{"compound": "Rh2SnSb", "space_group": "Pmc21", "method": "r²SCAN", "volume [Å³ per atom]": 18.6}
{"compound": "Ag3Al5Ba", "space_group": "Cmcm", "method": "revTPSS", "volume [Å³ per atom]": 20.6}
{"compound": "HgMg4S5", "space_group": "R-3m", "method": "r2SCAN+rVV10", "volume [Å³ per atom]": 18.2}
{"compound": "Sc3AsTe3", "space_group": "P21/m", "method": "r²SCAN", "volume [Å³ per atom]": 27.1}
{"compound": "CsErTe2", "space_group": "P63/mmc", "method": "r2SCAN+rVV10", "volume [Å³ per atom]": 38.1}
{"compound": "Mg6MnS8", "space_group": "Fm-3m", "method": "r²SCAN", "volume [Å³ per atom]": 18.3}
{"compound": "Bi2Sn2Te5", "space_group": "P-3m1", "method": "HSEsol", "volume [Å³ per atom]": 32.6}
{"compound": "YCu2Sb2", "space_group": "Cmcm", "method": "r2SCAN+rVV10", "volume [Å³ per atom]": 20.3}
{"compound": "AgPd2Si4", "space_group": "R-3m", "method": "r²SCAN", "volume [Å³ per atom]": 16.6}
{"compound": "ferroelectric strontium bismuth niobate", "method": "r2SCAN+rVV10", "volume [Å³ per atom]": 13.6, "measured": "volume = 13.53 Å³/atom (diffraction)"}
{"compound": "GeSc4Te3", "space_group": "R3m", "method": "r2SCAN+rVV10", "volume [Å³ per atom]": 24.2}
{"compound": "alpha-O4TeV", "space_group": "P21/c", "method": "r2SCAN+U+rVV10", "volume [Å³ per atom]": 12.9, "measured": "volume = 13.41 Å³/atom (diffraction)"}
{"compound": "MoV", "space_group": "Cmmm", "method": "r²SCAN", "volume [Å³ per atom]": 14.4}
{"compound": "MgCrO4", "space_group": "Cmcm", "method": "r2SCAN+U", "volume [Å³ per atom]": 12.1, "measured": "volume = 11.78 Å³/atom (diffraction)"}
{"compound": "Ca2GeO4", "space_group": "Pnma", "method": "r2SCANh", "volume [Å³ per atom]": 14.4, "measured": "volume = 14.46 Å³/atom (295 K, diffraction)"}
{"compound": "Ba2O6TeZn", "space_group": "Fm-3m", "method": "r2SCANh", "volume [Å³ per atom]": 13.4}
{"compound": "Cu2OTi3", "space_group": "P4132", "method": "r²SCAN", "volume [Å³ per atom]": 12.6}
{"compound": "Co3Al2Si", "space_group": "P-3m1", "method": "r²SCAN", "volume [Å³ per atom]": 11.0}
{"compound": "Mg3N4Tc", "space_group": "P-1", "method": "r²SCAN", "volume [Å³ per atom]": 10.1}
{"compound": "Hf6ON", "space_group": "R-3", "method": "optB86b-vdW", "volume [Å³ per atom]": 17.1}
{"compound": "SSb2Se2", "space_group": "R-3m", "method": "r2SCAN+D4", "volume [Å³ per atom]": 26.4}
{"compound": "DyZn5", "space_group": "P6/mmm", "method": "r²SCAN", "volume [Å³ per atom]": 16.4, "measured": "volume = 17.75 Å³/atom (diffraction)"}
{"compound": "GaRh2Ta", "space_group": "I4/mmm", "method": "r²SCAN", "volume [Å³ per atom]": 14.7}
{"compound": "Ho2PtBr2", "space_group": "R-3m", "method": "rev-vdW-DF2", "volume [Å³ per atom]": 27.3}